{"formula": "GeSiO4", "sg": "Cc", "case": "+0.8% biaxial strain in the (001) plane", "xc": "MACE-MPA-0 (machine-learned potential)", "energy relative to the unstrained cell [meV/atom]": 0.463, "mean in-plane stress, positive in tension [GPa]": 0.560}
{"formula": "Be2Zn3Se2Te3", "sg": "R3m", "xc": "DFT (PBE)", "remark": "doubtful", "static dielectric constant": 10.8}
{"formula": "γ-tin difluoride", "case": "under uniaxial strain of +4.5% in the [001] direction", "xc": "DFT-LDA", "mean electron effective mass [m_e]": 0.64}
{"formula": "TaGe2Sb", "sg": "R3m", "xc": "DFT-LDA", "formation energy [eV/atom]": 0.22}
{"formula": "L12 Ag3Au", "xc": "r2SCAN meta-GGA", "volume [Å³/atom]": 17.3}
{"formula": "cubic barium dichloride", "case": "under uniaxial strain of +1% in the [001] direction", "xc": "DFT (PBEsol)", "static dielectric constant": 7.5, "measured": "unstrained BaCl2 (Pnma): static permittivity 9.81 (298 K)"}
{"formula": "La2Ni7", "sg": "R-3m", "case": "-1% biaxial strain in the (0001) plane", "xc": "DFT (PBEsol)", "strain normal to the (0001) plane [%]": 0.877}
{"formula": "lithium manganese(II) phosphate", "sg": "R-3", "xc": "SCAN", "remark": "not the ground state; doubtful: it includes the strain energy of another functional's geometry", "formation energy [eV/atom]": -2.41}
{"formula": "β-AuTi3", "sg": "Pm-3n", "case": "biaxially strained by -1% in the (001) plane", "xc": "PET-MAD-S 1.6 (machine-learned potential)", "energy relative to the unstrained cell [meV/atom]": 2.873, "mean in-plane stress, positive in tension [GPa]": -2.785}
{"formula": "NiRuSi2", "sg": "Pmn21", "case": "in the unit cell of RuNiGe2", "xc": "DFT (PBE)", "mean distance to the nearest neighbour [Å]": 2.424, "mean distance from the Si site to its 8 nearest neighbours [Å]": 2.562}
{"formula": "mercury monoxide", "sg": "P63mc", "xc": "revPBE", "volume [Å³/atom]": 18.7, "measured": "HgO (Imm2): volume 16.13 Å³/atom (diffraction)"}
{"formula": "spinel Rh2MgO4", "sg": "Fd-3m", "xc": "DFT (PBE)", "hole mass (harmonic mean over directions) [m_e]": 2.979}
{"formula": "PbLa2TiO6", "sg": "R-3", "case": "at 3 GPa", "xc": "DFT (PBE)", "lattice constant a [Å]": 6.084, "lattice constant c [Å]": 13.96, "density [g/cm³]": 7.000, "mean distance to the nearest neighbour [Å]": 2.108, "shortest distance from La to its first shell of neighbours [Å]": 2.354, "longest distance from La to its first shell of neighbours [Å]": 2.591}
{"formula": "2H-niobium(IV) selenide", "case": "biaxially strained by +1% in the (0001) plane", "xc": "r2SCAN meta-GGA", "density of states within about 0.2 eV of the Fermi level [states/eV per atom]": 0.909}
{"formula": "Ca3SrF8", "sg": "Pm-3m", "case": "under uniaxial strain of +2% in the [111] direction", "xc": "DFT (PBEsol)", "lowest optical phonon at the zone centre (negative if imaginary) [cm⁻¹]": 109.7, "mean electronic relative permittivity": 2.303, "long-wavelength refractive index (mean over directions)": 1.518, "birefringence (extraordinary less ordinary index)": -0.004}
{"formula": "HfPbS3", "sg": "Pnma", "case": "under uniaxial strain of -0.5% in the [010] direction", "xc": "HSE06@PBE", "calculated band gap [eV]": 2.38}
{"formula": "SrCaCu2O4", "sg": "I4/mmm", "xc": "PW91", "volume [Å³/atom]": 12.9}
{"formula": "iron palladium", "sg": "P63/mmc", "xc": "DFT (PBEsol)", "lattice constant a [Å]": 2.673, "lattice constant c [Å]": 8.560, "density [g/cm³]": 10.17, "mean distance to the nearest neighbour [Å]": 2.638, "shortest distance from Pd to another atom [Å]": 2.638}
{"formula": "Ni4Fe3Mn", "sg": "P2/m", "case": "biaxially strained by +0.75% in the (001) plane", "xc": "DFT (PBEsol)", "density of states within about 0.2 eV of the Fermi level [states/eV per atom]": 0.937, "spin polarisation near the Fermi level [%]": 4.87, "largest spin moment on one atom [μB]": 2.534, "energy relative to the unstrained cell [meV/atom]": 1.388, "mean in-plane stress, positive in tension [GPa]": 3.101}
{"formula": "CoLiF4", "sg": "P21/c", "case": "under uniaxial strain of -2% in the [100] direction", "xc": "MACE-MPA-0 (machine-learned potential)", "remark": "not the ground state", "volume [Å³/atom]": 11.5, "measured": "unstrained CoLiF4 (P21/c): volume 10.65 Å³/atom (diffraction)"}
{"formula": "Mg4CdO5", "sg": "I-4m2", "xc": "HSEsol", "calculated smallest direct gap [eV]": 3.260}
{"formula": "Al3P2As", "sg": "Imm2", "xc": "DFT (PBE)", "hole mass (harmonic mean over directions) [m_e]": 0.308, "shear modulus (Hill average) [GPa]": 45.70, "Young's modulus (Hill average) [GPa]": 114.4, "Poisson's ratio (Hill average)": 0.252, "Vickers hardness (empirical estimate) [GPa]": 6.900}
{"formula": "Sn2SSe3", "sg": "P-3m1", "xc": "PBE+D3(BJ)", "hole mass (harmonic mean over directions) [m_e]": 0.654}
{"formula": "copper monoxide", "sg": "P42/mmc", "xc": "DFT (PBEsol)", "volume [Å³/atom]": 10.7, "measured": "CuO (C2/c): volume 9.85 Å³/atom (diffraction)"}
{"formula": "Zr2MnMgO6", "sg": "R3", "xc": "PBE+U", "formation energy [eV/atom]": -3.32}
{"formula": "Sc2Ge2Te5", "sg": "P-3m1", "xc": "PET-OMat-S (machine-learned potential)", "remark": "doubtful: it includes the strain energy of another functional's geometry", "formation energy [eV/atom]": -0.66}
{"formula": "ZrHf2CN2", "sg": "C2", "case": "C2-type ordering", "xc": "RPBE", "remark": "doubtful: it includes the strain energy of another functional's geometry", "formation energy [eV/atom]": -1.51}
{"formula": "Sn4Ni4CuAg7", "sg": "Pm", "case": "biaxially strained by +1% in the (010) plane", "xc": "MACE-MPA-0 (machine-learned potential)", "energy relative to the unstrained cell [meV/atom]": 0.869, "mean in-plane stress, positive in tension [GPa]": 0.802}
{"formula": "diantimony triselenide", "sg": "Pnma", "case": "under uniaxial strain of +0.75% in the [010] direction", "xc": "MACE-MPA-0+D3(BJ) (machine-learned potential)", "energy relative to the unstrained cell [meV/atom]": 0.189, "uniaxial stress, positive in tension [GPa]": 0.284}
{"formula": "KLaHfO4", "sg": "P4/nmm", "xc": "r2SCAN meta-GGA", "elastic constant C33 [GPa]": 130.4, "elastic constant C44 [GPa]": 37.13, "Poisson's ratio (Hill average)": 0.301, "longitudinal speed of sound in a polycrystal [km/s]": 4.973, "transverse speed of sound in a polycrystal [km/s]": 2.655, "elastic Debye temperature [K]": 352.5}
{"formula": "MgZnGe2O6", "sg": "Cm", "xc": "MACE-MPA-0 (machine-learned potential)", "volume [Å³/atom]": 11.2}
{"formula": "VFe2Sr3O8", "sg": "P1", "xc": "PBE+U", "volume [Å³/atom]": 13.3}